* KZnSb in P63/mmc: HSEsol average volume per atom 31 Å³/atom [experiment: volume = 31.24 Å³/atom (diffraction)]
* EuCo2Os2B4 in P-4: GGA-PBE average volume per atom 12 Å³/atom
* NaSrZrSbO6 in F-43m: r²SCAN average volume per atom 13 Å³/atom
* Ce2In5Bi in I4/mmm: r²SCAN average volume per atom 27 Å³/atom
* CsH4BO4 in I-4: GGA-PBE average volume per atom 13 Å³/atom
* Zr4Rh5Sn4 in P-43m: r²SCAN average volume per atom 20 Å³/atom
* Yb2Al4O in P-6m2: r²SCAN average volume per atom 19 Å³/atom
* PoI4 in C2/c: r2SCAN+rVV10 average volume per atom 43 Å³/atom
* ZnBeSe2 in C222: r2SCANh average volume per atom 20 Å³/atom
* Ba3Ga2GeO8 in P2_1/m, no spin: r2SCAN+U average volume per atom 14 Å³/atom
* V6P2N in P-62m: r²SCAN average volume per atom 11 Å³/atom
* Mn2NiRh in P4/mmm: r²SCAN average volume per atom 13 Å³/atom